Computed values

Q: What does HSE06 give for Pd2LaCaSi4 (space group Amm2, no. 38)?
A: The calculated bandgap energy is 0.00 eV.

Q: What does DD-r2SCANH give for C6H6BIO2 (space group P-1, no. 2) (0.5 GPa)?
A: The calculated bandgap energy is 5.77 eV.

Q: What does PBEsol+DMFT give for Al5Mn3 (space group Cmmm, no. 65) (+1.5% biaxial (001) strain at constant perpendicular cell length)?
A: The calculated bandgap energy is 0.00 eV.

Task: estimate the HSE06 result for GeAs2Te4 (space group R-3m) (-1% biaxial strain in the (0001) plane).
Answer: calculated bandgap energy 0.52 eV

Q: What does rSCAN give for SnGe2STe2 (space group P-3m1, no. 164)?
A: The calculated bandgap energy is 0.00 eV.

Q: What does PBEsol give for Pt5Fe (space group Cmmm, no. 65)?
A: The calculated bandgap energy is 0.00 eV.

Q: What does rSCAN give for TeSe2 (space group P41212, no. 92)?
A: The calculated bandgap energy is 0.66 eV.

Task: estimate the HSE06 result for BaGe7P12 (space group R-3, no. 148) (+2% biaxial (0001) strain at constant perpendicular cell length).
Answer: calculated bandgap energy 1.57 eV
As measured, unstrained BaGe7P12 (R-3) has a band gap of 1.6 eV (powder, diffuse reflectance).